| Formula | Symmetry | experimental value | Method | Calculated smallest direct gap [eV] |
|---|---|---|---|---|
| S6Se2Sn3Ti | Cm | - | DFT (PBE) | 0.220 |
| sillimanite (Al2O5Si) | - | band gap = 9.1 eV (single crystal, XPS valence edge plus core-level electron energy loss onset) | DFT (PBEsol) | 5.163 |